DFT (PBE) run on Ti2Sn in P63/mmc finished: volume = 18.4 Å³ per atom [expt.: volume = 17.81 Å³/atom (diffraction)]
PBE+D3(BJ) run on ZnSe, under 1.5 GPa pressure finished: volume = 22.4 Å³ per atom [expt.: ZnSe (F-43m) at ambient pressure: volume = 22.76 Å³/atom (diffraction)]
DFT (r2SCAN) run on cubic YP in Fm3̄m finished: volume = 22.9 Å³ per atom [expt.: volume = 22.69 Å³/atom (diffraction)]
MACE-MPA-0 (machine-learned potential) run on Nb₂InC MAX phase finished: volume = 16.3 Å³ per atom
DFT (PBEsol) run on orthorhombic NaMg₂ in Cmcm finished: volume = 25.5 Å³ per atom
RPBE run on rhombohedral KNbO3 in R3m, -2.25% biaxial strain in the (0001) plane finished: volume = 13.5 Å³ per atom [expt.: unstrained KNbO3 (P4mm): volume = 12.98 Å³/atom (diffraction)]
PBE+D3(BJ) run on hexagonal LiAgGe in P6₃/mmc finished: volume = 16.3 Å³ per atom
MACE-MPA-0 (machine-learned potential) run on L12 Pt3In in Pm-3m, -1.5% biaxial strain in the (001) plane finished: volume = 16.5 Å³ per atom [expt.: unstrained Pt3In (Pm-3m): volume = 15.86 Å³/atom (diffraction)]
PET-OMAD-S (machine-learned potential) run on tetragonal ordered In₀.₂₅Ga₀.₇₅P in P4̄m2 finished: volume = 21.4 Å³ per atom
DFT (PBE) run on hexagonal BP in P6̄m2 finished: volume = 10.5 Å³ per atom [expt.: BP (F-43m): volume = 11.68 Å³/atom (diffraction)]
DFT (PBEsol) run on hcp Ag in P63/mmc, -0.5% biaxial strain in the (0001) plane finished: volume = 16.6 Å³ per atom [expt.: unstrained Ag (P63/mmc): volume = 17.81 Å³/atom (diffraction)]
RPBE run on Nb finished: volume = 18.5 Å³ per atom [expt.: volume = 18.56 Å³/atom (diffraction)]
DFT (r2SCAN) run on trigonal Cu₂Al₃ in P3̄m1, under biaxial strain of +1% in the (0001) plane finished: volume = 14.8 Å³ per atom
DFT (r2SCAN) run on α-MoB2 in P6/mmm finished: volume = 8.7 Å³ per atom [expt.: volume = 8.14 Å³/atom (diffraction)]
DFT (PBEsol) run on cubic CsAu in Pm3̄m, under biaxial strain of +1% in the (001) plane finished: volume = 36.0 Å³ per atom [expt.: unstrained CsAu (Pm-3m): volume = 38.60 Å³/atom (293 K, diffraction)]
DFT (r2SCAN) run on NaCl-type NaH finished: volume = 13.8 Å³ per atom [expt.: volume = 14.53 Å³/atom (diffraction)]